Crystal; Space group; Theory; Volume [Å³ per atom]; experiment
Pb2SSe; P3m1; PET-MAD-S 1.6 (machine-learned potential); 28.6; -
RuNiAl₂; P4/mmm; MACE-MPA-0 (machine-learned potential); 12.9; -
Y₄Al₂SnPbSi₄; P1̄; GGA-PBEsol; 20.9; -
GeO₂; P6₄22; rigid-ion Morse (force field); 17.1; GeO2 (P42/mnm): volume = 9.26 Å³/atom (diffraction)
PdPtSi; P6̄2m; MACE-MPA-0 (machine-learned potential); 14.7; -
Ba4Mg2In2Si3Ge; Fmm2; PET-MAD-S 1.6 (machine-learned potential); 30.8; -
ZrGe₂Si₃N₈; Pm; LDA; 11.8; -
CuO; P4₂/mmc; GGA-PBE; 11.2; CuO (C2/c): volume = 10.13 Å³/atom (diffraction)